| Compound | Symmetry | Case | Theory | Remark | Top optical phonon [cm⁻¹] | lab value |
|---|---|---|---|---|---|---|
| α-Mg₂C₃ | - | -3.6% biaxial strain parallel to (001) | DFT-LDA | without LO-TO splitting | 1819 | - |
| Sn₃Rh₄Nb₄Sb | P-43m | - | GGA-PBEsol | without LO-TO splitting | 227 | - |
| RaIn2Br6 | R3 | - | rVV10 | without LO-TO splitting | 209 | - |
| hcp Al | P6₃/mmc | -1.6% [0001] uniaxial strain | HSE | without LO-TO splitting | 322 | - |
| MgCa₂Te₃ | Cc | - | GGA-PBEsol | without LO-TO splitting | 242 | - |
| NbN | I4₁md | +1.2% biaxial strain parallel to (001) | GGA-PBEsol | without LO-TO splitting | 580 | - |
| Mo₂V₅ | I4/mmm | under 2.5 GPa | PET-OMAD-S (machine-learned potential) | without LO-TO splitting | 290 | - |
| CsSnBr3 | I4/mcm | - | MACE-MPA-0 (machine-learned potential) | without LO-TO splitting | 166 | - |
| LuBaF₅ | P4/mmm | - | PET-MAD-S 1.6 (machine-learned potential) | without LO-TO splitting | 440 | - |
| Pt₂PdSrO₆ | Cmmm | - | SOGGA | without LO-TO splitting | 674 | - |
| CaAsN | P2₁/m | - | r²SCAN | without LO-TO splitting | 768 | - |
| ordered Sr₀.₇₅Ca₀.₂₅O | Pm-3m | -1% [001] uniaxial strain | GGA-PBEsol | without LO-TO splitting | 350 | - |
| Rh5Pb | R32 | - | HSE | without LO-TO splitting | 192 | - |
| AlRh₂Nb | P4/mmm | - | PET-OMAD-S (machine-learned potential) | without LO-TO splitting | 330 | - |
| Ba2Ca2P2O | I4/mmm | - | GGA-PBEsol | without LO-TO splitting | 364 | - |
| TiBaO₃ | R-3 | - | r²SCAN | without LO-TO splitting | 686 | TiBaO3 (P4mm): highest zone-centre phonon = 519 cm⁻¹ (polycrystal, Raman) |
| In₂Lu₂S | R-3m | - | GGA-PBEsol | without LO-TO splitting | 321 | - |
| BiCu₂Ag | Pmmn | - | HSE | without LO-TO splitting | 179 | - |
| BaHN | I4mm | - | PET-OMAD-S (machine-learned potential) | without LO-TO splitting | 3170 | - |
| ordered Cd₀.₂Hg₀.₆Zn₀.₂Se | Imm2 | under 2 GPa | GGA-PBEsol | without LO-TO splitting | 212 | - |
| wurtzite InAs | P63mc | -4.5% biaxial strain in the (0001) plane | r²SCAN | without LO-TO splitting | 229 | InAs (P63mc): highest zone-centre phonon = 217.2 cm⁻¹ (nanostructure, 78 K, Raman scattering) |
| Li2TlRhO4 | P2/m | - | HSE | without LO-TO splitting | 510 | - |
| NSe₂ | Im-3 | - | PET-OMat-S+D3(BJ) (machine-learned potential) | without LO-TO splitting | 994 | - |
| CoRuVSi₃ | R3m | under 6 GPa | r²SCAN | without LO-TO splitting | 400 | - |
| Al₂In₄As₃Sb₃ | P3m1 | - | GGA-PBEsol | without LO-TO splitting | 331 | - |
| RbSeO₄ | P-1 | - | HISS | without LO-TO splitting | 1052 | - |
| ordered W₀.₈Mo₀.₂ | Fmmm | uniaxial [010] strain of +2.4%, laterally clamped | r²SCAN | without LO-TO splitting | 229 | - |
| Sn₂ZrS₂Se₄ | P3m1 | +2.4% [0001] uniaxial strain | MACE-MPA-0+D3(BJ) (machine-learned potential) | without LO-TO splitting | 310 | - |
| Sn₂CaSb | P4/mmm | -1.5% biaxial strain parallel to (001) | GGA-PBEsol | without LO-TO splitting | 191 | - |
| AlPtMoW | F-43m | - | HISS | without LO-TO splitting | 306 | - |
| ordered In₀.₂Ga₀.₈As | Imm2 | - | r²SCAN | without LO-TO splitting | 265 | - |
| BiSbAlS₄Br | Cm | - | r2SCAN+D3(BJ) | without LO-TO splitting | 369 | - |